At the PBE0@PBE level, F12 Ge1 K2 W1 (No. 65) (on the lattice of K2SnWF12) shows a calculated smallest direct gap of 5.160 eV.
As measured, unstrained Ba2ScTaO6 (Fm-3m) has a band gap of 4.66 eV (powder, diffuse reflectance). According to B3LYP, Ba2ScTaO6 (Pmm2) (-1% biaxial strain in the (010) plane) has a calculated smallest direct gap of 2.857 eV.
At the GW (G₀W₀@PBE) level, Bi1 Sb3 Se4 Te2 (No. 6) (+2.4% biaxial strain in the (001) plane) shows a calculated smallest direct gap of 0.372 eV.
Experiment gives LiCl (rock salt, Fm-3m) a band gap of 9.4 eV (mostly low-temperature values). According to HSE06+D3(BJ), wurtzite lithium chloride has a calculated smallest direct gap of 7.401 eV.